{"compound": "Hf4ZrTiN6", "space_group": "C2/m", "method": "DFT-PBEsol", "calculated VBM–CBM gap [eV]": 0.00}
{"compound": "Ga3AlAs3Sb", "space_group": "P3m1", "system": "(11-20) surface, 8.3 Å film", "method": "DFT-PBE", "EA [eV]": 3.91}
{"compound": "diamond cubic silicon(001) surface", "space_group": "Fd-3m", "system": "4.1 Å film, hydrogen-capped", "method": "HSE06@PBE", "calculated Eg (direct) [eV]": 3.386, "expt.": "bulk Si (Fd-3m): smallest direct gap 3.4 eV (300 K)"}
{"compound": "alpha-thorium disilicide", "method": "DFT-r2SCAN", "DOS within ~0.2 eV of EF [states/eV per atom]": 0.652}
{"compound": "W3MoSe6Te2", "space_group": "Pmm2", "system": "As substituting for Se (site 3 of 3), 1 in 12", "method": "PBE+D3(BJ)", "unit-cell edge length a [Å]": 3.325, "b [Å]": 13.09, "c [Å]": 5.760, "doped-site bond distance d_avg, averaged over the 3 nearest neighbours [Å]": 2.564, "lattice volume change on a per-atom basis [%]": -0.592}
{"compound": "titanium monosilicide", "system": "(100)-cut slab, about 11 Å thick", "method": "DFT-PBE", "work function Φ [eV]": 3.86}
{"compound": "ordered Zr0.75Ti0.25O2", "space_group": "I-42m", "method": "DFT-HSE06", "calculated VBM–CBM gap [eV]": 5.02}
{"compound": "Ba2PtH6(110) surface", "space_group": "Cmce", "system": "10.9 Å film", "method": "DFT-HSE06", "calculated VBM–CBM gap [eV]": 2.93}
{"compound": "ScCrC2", "space_group": "P6_3/mmc", "method": "MACE-MPA-0 (machine-learned potential)", "formation energy from the elements [eV per atom]": -0.42}
{"compound": "InGaMgO4", "space_group": "R3m", "system": "(11-20) surface, 5.0 Å film", "method": "DFT (LDA)", "EA [eV]": 4.44}
{"compound": "beta-zirconium nitride chloride", "system": "neutral N-site vacancy, 24-atom cell", "method": "SCAN", "remark": "doubtful", "total spin moment ms of the cell [μB]": 0.115, "largest local magnetic moment (spin contribution) [μB]": 0.016}
{"compound": "PdSe2", "space_group": "Pa-3", "system": "(001) surface, 12.4 Å film", "method": "DFT (LDA)", "work function Φ [eV]": 5.26, "expt.": "PdSe2 (puckered pentagonal layered, Pbca): work function 4.88 eV (film, 20 layers, Kelvin probe force microscopy)"}
{"compound": "InBP2", "space_group": "R3m", "system": "(11-20) surface, 7.3 Å film", "method": "DFT-PBEsol", "surface energy per unit area [J/m2]": 0.24}
{"compound": "MoReS4", "space_group": "C2/m", "system": "nanosheet, 2 layers", "method": "DFT (LDA)", "work function Φ [eV]": 4.67}
{"compound": "ordered In0.25Ga0.75P(010) surface", "space_group": "Cm", "system": "9.8 Å film", "method": "DFT-PBEsol", "nearest-neighbor distance averaged over all atoms [Å]": 2.359, "film thickness t from the outermost nuclear positions [Å]": 8.540, "minimum nearest-neighbour distance [Å]": 2.311}
{"compound": "BaPSe3(010) surface", "space_group": "P2_1/c", "system": "8.1 Å film", "method": "DFT-PBEsol", "EA [eV]": 4.22}
{"compound": "TiSnS2Se2", "space_group": "P3m1", "method": "PBE+D3(BJ)", "formation energy from the elements [eV per atom]": -0.80}
{"compound": "inverse spinel magnesium gallate", "space_group": "Imma", "system": "substitutional Sn on the Ga site (4-fold site), 1 in 16", "method": "DFT-r2SCAN", "unit-cell edge length a [Å]": 5.872, "b [Å]": 5.923, "c [Å]": 8.293, "doped-site bond distance d_avg, averaged over the 4 nearest neighbours [Å]": 2.035, "lattice volume change on a per-atom basis [%]": 2.041}
{"compound": "AlBN2", "system": "sheet", "method": "PBE+D3", "remark": "doubtful: the cell and its end members may not have kept one structure", "mixing enthalpy ΔH_mix with respect to BN and AlN in the same 2D structure [meV per atom]": 287.3}
{"compound": "hcp titanium(0001) surface", "system": "15.8 Å film", "method": "DFT-PBE", "work function Φ [eV]": 4.49, "expt.": "work function 4.45 eV ((0001) face)"}
{"compound": "Al4N3F3", "space_group": "C2", "method": "HSE06@PBE", "calculated Eg (direct) [eV]": 4.478}
{"compound": "Co2NiSi6", "space_group": "I4/mmm", "system": "(100) surface, 7.5 Å film", "method": "DFT-PBEsol", "work function Φ [eV]": 5.08}
{"compound": "MnBi2Se4", "space_group": "P-1", "system": "substitutional Sb on the Bi site (7-fold site), 1 in 8", "method": "DFT-r2SCAN", "remark": "not the ground state", "unit-cell edge length a [Å]": 4.069, "b [Å]": 6.969, "c [Å]": 14.23, "doped-site bond distance d_avg, averaged over the 7 nearest neighbours [Å]": 3.140, "lattice volume change on a per-atom basis [%]": 0.130}
{"compound": "ZrSiC2", "space_group": "Pmc21", "method": "PET-MAD-S 1.6 (machine-learned potential)", "remark": "without LO-TO splitting", "highest optical phonon frequency at Γ [cm-1]": 833}